DFT-PBE gives AlGa3H12 [R-3m] a volumetric mass density of 2.076 g/cm^3, a mean nearest-neighbour distance of 1.746 Å, a unit-cell parameter a of 6.553 Å, a unit-cell edge length c of 16.01 Å and a mean nearest-neighbour (NN) distance of aluminum for a coordination number of 6 of 1.743 Å. r²SCAN0 gives a neutral Sb vacancy defect (VSb) (next to 3 Al and 1 Ga) in Al5GaAs2Sb4 [C2] (supercell of 36 atoms) (remark: doubtful) a total magnetic moment per cell of 1 Bohr magnetons. WC gives a 2D form of W2MoS4Se2 (remark: doubtful: it includes the strain energy of another functional's geometry) a heat of formation of -0.83 eV per atom. DFT-r2SCAN predicts that a neutral F vacancy defect (VF) in hieratite (K2SiF6) (supercell of 36 atoms) has a mean radial displacement of the defect's first coordination shell (positive outward) of -0.057 Å and a largest displacement magnitude among host-lattice atoms of 0.057 Å. r²SCAN+D3(BJ) gives ordered GeSe1.5S0.5 [Cm] (remark: doubtful: it includes the strain energy of another functional's geometry) a heat of formation of -0.31 eV per atom. DFT-PBE gives Ni2GeSi [Pmn21] (remark: doubtful: it includes the strain energy of another functional's geometry) a heat of formation of -0.34 eV per atom. DFT-r2SCAN predicts that the (100) surface of CaRuO3 [Pnma] (5.5 Å film) has a calculated bandgap of 0.00 eV. Experimentally, bulk CaRuO3 (Pnma) has a band gap of 0 eV (a metal, no gap). DFT-PBE predicts that hexagonal LuSi2(11-20) surface (6.1 Å thin film) has a near-Fermi-level density of states (DOS, window half-width ≈ 0.2 eV) of 0.358 states/eV per atom.